First-principles data

ordered GaSe₀.₅S₀.₅(100) surface [Pmn2₁, no. 31], t_film = 3.7 Å; PBEsol; E_vac − E_CBM: 4.66 eV
Al₂Ga₄P₃As₃ [Cm, no. 8]; rSCAN (remark: doubtful: it includes the strain energy of another functional's geometry); ΔHf: -0.54 eV/atom
Zr5Al2C3 [C2/m]; PBEsol; electronic density of states near the Fermi level (within about 0.4 eV): 0.353 states/eV per atom
TaW₂Mo₂(100) surface [C2/m, no. 12], t_film = 19.4 Å; r2SCAN; calculated energy gap: 0.00 eV
Ga₂AlN₃(010) surface [Imm2, no. 44], t_film = 9.5 Å; PBE; E_vac − E_CBM: 3.76 eV
TiGeSi [C2/c], (001) surface, 10.8 Å film; PET-OMAD-S (machine-learned potential); surface energy: 1.80 J/m^2
In(111) surface [Im3̄m, no. 229], t_film = 6.6 Å; LDA (remark: doubtful); DOS at the Fermi level: 0.539 states/eV per atom
NbCoPb [F-43m], (110) surface, 8.5 Å film; PBEsol; surface energy: 1.97 J/m^2
SiC(010) surface [Cm, no. 8], t_film = 8.4 Å; MEAM (force field); surface energy: 2.62 J/m^2 [experiment: SiC (hexagonal, P63mc): mean surface energy 3 J/m²]
NaBiS₂ [Fdd2, no. 43]; PBE+D3(BJ); calculated energy gap: 0.84 eV [experiment: NaBiS2 (alloy, Fm-3m): band gap 1.4 eV (nanostructure, optical absorption)]
ordered Al₀.₂₅In₀.₅Ga₀.₂₅N [P4̄2m, no. 111]; GFN1-xTB (tight binding); modulus of rigidity (Hill average): 37.66 GPa; VRH Young's modulus: 98.65 GPa; mixing energy relative to AlIn₃N₄ and AlGa₃N₄ in the P4̄3m structure: -42.36 meV/atom; Poisson's ratio from the Hill-averaged bulk and shear moduli: 0.310; Vickers hardness HV from an empirical formula: 5.686 GPa; vL (polycrystal): 5.027 km s⁻¹
WMo₂(001) surface [Fmmm, no. 69], t_film = 6.7 Å; PBE; electronic density of states near the Fermi level (within about 0.2 eV): 0.987 states/eV per atom
ordered Tl₂CTe₀.₅Se₀.₅ [R3m, no. 160]; PBEsol; ΔHf: 0.86 eV/atom
Fe₃CoPdNi [Amm2, no. 38]; PET-OMat-S (machine-learned potential); volume per atom: 12.1 Å^3/atom
CdInAlO₄(112̄0) surface [R3m, no. 160], t_film = 5.0 Å; PBEsol; calculated minimum vertical band gap: 0.907 eV
ZrWC₂(112̄0) surface [P6̄m2, no. 187], t_film = 4.6 Å; r2SCAN; electronic density of states near the Fermi level (within about 0.2 eV): 0.715 states/eV per atom
InGa₆YN₈ [P4̄2m, no. 111], Si replacing Ga (Si_Ga) (site 1 of 3), substituted fraction x = 1/12; PBE; calculated largest energy gap near the Fermi level: 1.135 eV; calculated energy gap between occupied and unoccupied states: 0.000 eV
delafossite CuInO₂; PBEsol; volume per atom: 13.6 Å^3/atom [experiment: volume 13.60 Å³/atom (diffraction)]
BiSb₅Te₆ [P3m1, no. 156], S replacing Te (S_Te) (site 1 of 6), substituted fraction x = 1/18; PBE+D3(BJ); unit-cell edge length a: 4.291 Å; lattice parameter c: 23.44 Å; mean dopant–neighbour distance over the 3 closest atoms: 2.707 Å; volumetric strain based on volume per atom: -0.971 %
TaSSe [P21/m], sheet, 3 layers; r2SCAN+D3(BJ); work function φ: 4.98 eV
VCrCl₆, two-dimensional structure; HSE06 (remark: doubtful: it includes the strain energy of another functional's geometry); enthalpy of mixing from the two-dimensional end members CrCl₃ and VCl₃ of the same structure type: 71.95 meV/atom
CaPbTi₂O₆ [Pmm2, no. 25]; PBEsol (remark: doubtful); lattice parameter c: 4.423 Å
Na₄Fe₃ZnAs₄ [Pmm2, no. 25]; PET-OMat-S (machine-learned potential); ΔHf: -0.26 eV/atom
spinel ZnGa₂O₄ [Fd3̄m, no. 227]; PBE; ΔHf: -1.75 eV/atom
ordered Ge₀.₁₂₅Si₀.₈₇₅ [C2/m, no. 12], neutral vacancy on the Si sublattice (V_Si) (site 1 of 7), Ge-rich limit, 32-atom supercell; PET-OMat-S (machine-learned potential) (remark: doubtful: the cell, or its vacuum, may be too small for this result); energy of formation: 3.03 eV
ordered Ta₀.₅Nb₁.₅VN₃(101̄0) surface [P6̄2m, no. 189], t_film = 13.0 Å; PBE; work function φ: 4.08 eV
Pt2Ni, (0001) film, about 13 Å thick ({111} on the underlying cubic axes), with Rh for the outermost Pt; PBE; electronic density of states near the Fermi level (within about 0.2 eV): 1.301 states/eV per atom; spin polarisation of the electronic states near the Fermi level: -29.10 %; max. atomic spin moment ms: 0.976 Bohr magnetons
Li₂MnO₂ [P3̄m1, no. 164]; PBEsol; volume per atom: 9.1 Å^3/atom [experiment: volume 9.38 Å³/atom (diffraction)]
NbSe₂ [P6₃/mmc, no. 194], two-dimensional structure, 2-layer-thick film; PBE+D3(BJ); electronic density of states near the Fermi level (within about 0.2 eV): 0.863 states/eV per atom
tetragonal SrTiO₃(100) surface [I4/mcm, no. 140], t_film = 11.1 Å; PBE; E_vac − E_CBM: 3.63 eV [experiment: SrTiO3 (perovskite, Pm-3m): electron affinity 4.1 eV]
Mg₃CdH₅F₃ [Amm2, no. 38]; PBEsol; mean interatomic distance between hydrogen and its 3 nearest neighbouring atoms: 1.971 Å
K₂AgTaS₄(010) surface [Fddd, no. 70], t_film = 6.8 Å; PBE; IP: 4.96 eV